Calculations on Cu2VZrSi4 (space group P4mm, #99) with DFT-HSE06 yield a calculated band gap of 0.00 eV.
Calculations on Ru2Co2Cu (space group I4mm) with PET-OMat-S (machine-learned potential) yield a lowest optical phonon at the zone centre (negative if imaginary) of 103.0 cm⁻¹.
Calculations on W2MoTa (space group Fm-3m, #225) with DFT-r2SCAN yield a formation energy of -0.07 eV per atom.
Calculations on SiI4 (space group I-43m, #217) with HSE06+D3 (remark: doubtful: two programs disagree under rev-vdW-DF2) yield a volume of 54.8 Å³ per atom. As measured, SiI4 (Pa-3) has a volume of 42.98 Å³/atom (diffraction).